Benchmark for LuOs2Al10 (Cmcm)

### Volume
| source | value | notes |
|---|---|---|
| r²SCAN | 15.99 Å³/atom | calculated |
| lab | 16.17 Å³/atom | 293 K, diffraction |